Simulation summary

MACE-MPA-0 (machine-learned potential) gives tetragonal Co2ZrPt2 (I4/mmm, No. 139) a formation energy per atom of -0.34 eV per atom.
AM05 gives cubic MgPbHfTiO6 (F-43m, No. 216) a formation energy per atom of -2.54 eV per atom.
PBE+D3(BJ) gives hexagonal TaReSe4 (P-6m2, No. 187) a formation energy per atom of -0.47 eV per atom.
GGA-PBE predicts that a sheet of ReSSe has a formation energy per atom of -0.14 eV per atom.
vdW-DF-cx gives monoclinic WZr3Si2Ge2 (Pm, No. 6) (remark: doubtful: it includes the strain energy of another functional's geometry) a formation energy per atom of -0.57 eV per atom.
r2SCAN meta-GGA gives MgAuF3 (Pm-3m) a formation energy per atom of -2.40 eV per atom.
r2SCAN meta-GGA gives trigonal PbZn2SSe2 (P-3m1, No. 164) a formation energy per atom of -0.56 eV per atom.
GGA-PBE gives tetragonal TaRu2Al (P4/mmm, No. 123) a formation energy per atom of -0.66 eV per atom.
GGA-PBE gives monoclinic MgHgO10 (C2/m, No. 12) a formation energy per atom of 0.34 eV per atom.
r2SCAN+D3(BJ) predicts that rhombohedral Sb8Te9 (R-3m, No. 166) (remark: doubtful: it includes the strain energy of another functional's geometry) has a formation energy per atom of -0.11 eV per atom.
GGA-PBEsol gives rhombohedral BaHfS2 (R3m, No. 160) a formation energy per atom of -1.18 eV per atom.
r2SCAN meta-GGA predicts that Co5Ag2Cu (P3m1) (remark: doubtful: it includes the strain energy of another functional's geometry) has a formation energy per atom of 0.25 eV per atom.
GGA-PBE gives rhombohedral InGaAs2 (R-3m, No. 166) a formation energy per atom of -0.03 eV per atom.
GGA-PBEsol predicts that CoRuSi2 (P4mm) has a formation energy per atom of -0.51 eV per atom.
PET-OMAD-S (machine-learned potential) predicts that Ta2Nb2Si3Ge (Pm) has a formation energy per atom of -0.37 eV per atom.
PET-MAD-S 1.6 (machine-learned potential) gives tetragonal LaSc2S4Cl (P4/mmm, No. 123) a formation energy per atom of -2.23 eV per atom.
DFT-LDA gives orthorhombic cadmium dichloride (Pnnm, No. 58) a formation energy per atom of -1.24 eV per atom. Experiment gives CdCl2 (C19, R-3m) a formation enthalpy of -391.5 kJ/mol (298.15 K).
GGA-PBEsol gives tetragonal Zn7S5Se2 (I-4m2, No. 119) a formation energy per atom of -0.77 eV per atom.
GGA-PBEsol predicts that monoclinic cadmium metastannate (C2/m, No. 12) has a formation energy per atom of -1.42 eV per atom.
r2SCAN meta-GGA gives trigonal GaAlBAs3 (P3m1, No. 156) a formation energy per atom of -0.20 eV per atom.
GGA-PBEsol gives AlCu2GaO4 (P-3m1) a formation energy per atom of -1.77 eV per atom.
DFT-LDA predicts that hexagonal V2S3Se (P-6m2, No. 187) (P-6m2 order with 15% unlike pairs) (remark: doubtful: it includes the strain energy of another functional's geometry) has a formation energy per atom of -1.05 eV per atom.
GGA-PBE gives rhombohedral Sr2Ni6Au3 (R-3c, No. 167) a formation energy per atom of 0.02 eV per atom.
vdW-DF-cx predicts that β-trisilicon tetranitride (P63/m, No. 176) (started as P63) (remark: doubtful: it includes the strain energy of another functional's geometry) has a formation energy per atom of -1.35 eV per atom. Experiment gives Si3N4 (P63/m) a formation enthalpy of -828 kJ/mol (powder, 298.15 K, fluorine combustion calorimetry).